According to r²SCANh, BaLiTeF (P4/nmm) has a V/N of 24.7 Å³ per atom.

At the DFT (r2SCAN) level, Rh2FeHf (Fm-3m) (remark: the magnetic order is undecided) shows a maximum local moment m_max of 3.39 μB, a net magnetization of 0.76 T, an abs((N_↑ − N_↓)/(N_↑ + N_↓)) at EF of 71 % and a min(E_non-FM) − EFM of 1.8 meV per magnetic atom.

At the DFT (PBE) level, FeVO4 (F-43m) shows a maximum local moment m_max of 3.43 μB, a net magnetization of 0.00 T and a min(E_non-FM) − EFM of -66 meV per magnetic atom. In experiments on FeVO4 (P-1), the ordered moment is 4.51 μB (for Fe, the largest of three sites, along the ellipse's major axis, at 2 K, by neutron diffraction).

According to DFT (PBE), Rb2PtP2 (Cmcm) has a ρ of 4.74 g/cm^3 and an E_coh of 3.35 eV atom⁻¹.